First-principles data

Q: What does DFT (LDA) give for Sc3Ga2Al3P8 (Cmm2) (-1.6% biaxial strain in the (001) plane)?
A: The computed Eg is 0.63 eV.

Q: What does HISS give for Co2Ag2Ir3 intermetallic (Cm, monoclinic) (biaxially strained by +1.6% in the (001) plane)?
A: The computed Eg is 0.00 eV.

Task: estimate the HSE06+D3 result for ordered GaTe0.5S0.5 (P-3m1, trigonal) (-1.6% strain applied along the [1-100] axis).
Answer: computed Eg 0.63 eV

Task: estimate the GW (G₀W₀@r2SCAN) result for RbNbI5Cl (P1, triclinic).
Answer: computed Eg 1.62 eV

Q: What does optPBE-vdW give for PdAu2Sn4 intermetallic (R-3m, rhombohedral)?
A: The computed Eg is 0.00 eV.

Q: What does hybrid DFT (HSE06) give for 3R-silver indium oxide (biaxially strained by -3% in the (11-20) plane)?
A: The computed Eg is 1.72 eV.
In experiments on unstrained AgInO2 (3-layer polytype, R-3m), the band gap is 2.1 eV (powder, diffuse reflectance).

Q: What does r2SCAN+D3(BJ) give for C4H12I4N2 (P-1, triclinic)?
A: The computed Eg is 1.95 eV.

Q: What does DFT (r2SCAN) give for the cobalt gallium germanide Co2Ga2Ge (P-3m1, trigonal) (biaxially strained by +2% in the (0001) plane)?
A: The computed Eg is 0.00 eV.

Q: What does hybrid DFT (HSE06) give for orthorhombic CaZrO3 (Pnma) (+1.6% biaxial strain in the (010) plane)?
A: The computed Eg is 5.56 eV.

Q: What does rMS-RPBEl give for copper(II) metavanadate (P-1, triclinic) (biaxially strained by -1.6% in the (001) plane)?
A: The computed Eg is 1.30 eV.

Q: What does DFT (PBEsol) give for InGa4P2N2Sb (Cm, monoclinic)?
A: The computed Eg is 0.00 eV.

Q: What does HSEsol give for kyanite (Al2SiO5) (biaxially strained by -1.2% in the (100) plane)?
A: The computed Eg is 7.78 eV.
When unstrained Al2SiO5 (kyanite, P-1) is measured, the band gap is 9.4 eV (300 K, normal-incidence specular reflectance).

Q: What does HSE06+D3(BJ) give for C16H6S6 (C2/c, monoclinic)?
A: The computed Eg is 2.18 eV.

Q: What does hybrid DFT (HSE06) give for the titanium tin platinum sulfide TiSnPtS6 (P3m1, trigonal) (lattice fixed to that of ZrSnPtS6)?
A: The computed Eg is 1.07 eV.

Q: What does r2SCAN+rVV10 give for Y4Hf3Si3O18 (Cm) (on the lattice of Y4Hf3Ti3O18)?
A: The computed Eg is 4.06 eV.

Q: What does DFT (r2SCAN) give for ordered TaPtSi0.5Ge0.5 (Pm, monoclinic)?
A: The computed Eg is 0.00 eV.

Task: estimate the LAK result for ordered Mg0.2Cd0.8S0.6Se0.4 (R3m, rhombohedral).
Answer: computed Eg 1.72 eV

Task: estimate the HSE06+D3(BJ) result for TiVPtTe6 (Cm).
Answer: computed Eg 0.00 eV

Task: estimate the evGW0@r2SCAN result for ordered RbPt2Se0.5S2.5 (Cm, monoclinic).
Answer: computed Eg 2.24 eV

Q: What does DFT (r2SCAN) give for K2LiAgPbO4 (Cm, monoclinic) (lattice fixed to that of K2NaLiPbO4)?
A: The computed Eg is 0.63 eV.

Q: What does DFT (r2SCAN) give for the francium copper chloride Fr2CuCl5 (P4/mmm, tetragonal) (biaxially strained by -1.5% in the (001) plane)?
A: The computed Eg is 0.00 eV.

Task: estimate the DFT (r2SCAN) result for Mn2B (I4/mcm) (+3% biaxial strain in the (001) plane, other dimensions held).
Answer: computed Eg 0.00 eV
Measurements on unstrained Mn2B (phase not stated) find a band gap of 0 eV (a metal, no gap).

Task: estimate the DFT (LDA) result for BaAgAlH6 (F-43m).
Answer: computed Eg 0.00 eV

Task: estimate the optB88-vdW result for A15 Cr3Rh (Pm-3n).
Answer: computed Eg 0.00 eV
When it is measured, the band gap is 0 eV (A15, a metal, no gap).